HSE06 predicts that zincblende boron nitride has a volume of 5.8 Å3/atom. Measurements on it find a volume of 5.91 Å³/atom (diffraction).
r2SCAN+U predicts that cubic Fe4CoZnO8 (F-43m, #216) has a ΔEf of -1.65 eV/atom.